Calculated properties

r2SCAN meta-GGA gives kyanite (Al2SiO5) a longest distance from Si to its first shell of neighbours of 1.649 Å.

r2SCAN meta-GGA predicts that ordered K0.5Li0.5Te in #194 (at 6 GPa) (remark: without LO-TO splitting) has a top optical phonon of 257 cm⁻¹.

GGA-PBEsol gives In2GaSb3 in #44 (+1.6% uniaxial strain along [010], other dimensions held) a mean distance to the nearest neighbour of 2.718 Å, a shortest distance from Sb to its first shell of neighbours of 2.667 Å and a longest distance from Sb to its first shell of neighbours of 2.832 Å.

PBE0@PBE gives ordered Li0.5Na0.5Cl0.5Br0.5 in #160 (+3% biaxial strain in the (0001) plane) a calculated smallest direct gap of 6.387 eV.

GGA-PBE predicts that skutterudite LaOs4P12 has a calculated band gap of 0.00 eV. In experiments on it, the band gap is 0 eV (a metal, no gap).

GGA-PBE predicts that Sn (tin) in #194 has a density of 5.368 g/cm³, a mean distance to the nearest neighbour of 2.874 Å, a lattice constant a of 4.698 Å, a lattice constant c of 15.37 Å and a mean distance from the Sn site to its 4 nearest neighbours of 2.879 Å. In experiments on Sn (β (white), I41/amd), the density is 7290 kg/m³ (293 K).

rev-vdW-DF2 gives Mo2SeTe3 in Imm2 a hole mass (harmonic mean over directions) of 1.446 m_e.

r2SCAN meta-GGA gives ordered Mg0.2Zn0.8S in #8 (on the lattice of CdZn4S5) a mean electron mass of 0.20 electron masses.

GGA-PBE gives B2 AlRu in Pm-3m a density of states within about 0.2 eV of the Fermi level of 0.822 states/eV per atom, a mean Fermi velocity of 5.389 10⁵ m/s, a shear modulus (Hill average) of 107.7 GPa, a Young's modulus (Hill average) of 275.1 GPa, an elastic constant C11 of 320.5 GPa and an elastic constant C12 of 149.1 GPa. Experiment gives it a shear modulus of 106 GPa (polycrystal, experimental column of Table 8) and a Young's modulus of 271 GPa (polycrystal, experimental column of Table 8).

GW (G0W0 from PBE) predicts that MgTiO3 in P4mm has a calculated band gap of 4.58 eV. Measurements on MgTiO3 (R-3) find a band gap of 3.7 eV (298 K).

r2SCAN meta-GGA predicts that cubic strontium chloride has a density of 3.077 g/cm³, a mean distance to the nearest neighbour of 3.029 Å, a lattice constant a of 6.995 Å and a shortest distance from Sr to another atom of 3.029 Å. In experiments on it, the density is 3.052 g/cm³ (fluorite, 300 K, X-ray density) and a = 6.98 Å (C1 (fluorite or antifluorite type)).

SCAN predicts that HfWO5 in #5 (+2.4% biaxial strain in the (100) plane) has a mean electron mass of 2.22 electron masses.

PET-MAD-S 1.6+D3(BJ) (machine-learned potential) predicts that Sc4GaN5 in I4/mmm (on the lattice of Sc4InN5) (remark: without LO-TO splitting) has a top optical phonon of 657 cm⁻¹.

DFT-LDA gives CoPd3 in #123 a calculated band gap of 0.00 eV.

r²SCAN0 predicts that ScGe2SbTe5 in P3m1 has a calculated band gap of 1.18 eV.

GGA-PBEsol gives CsGe in #63 (remark: doubtful) a mean Fermi velocity of 2.617 10⁵ m/s.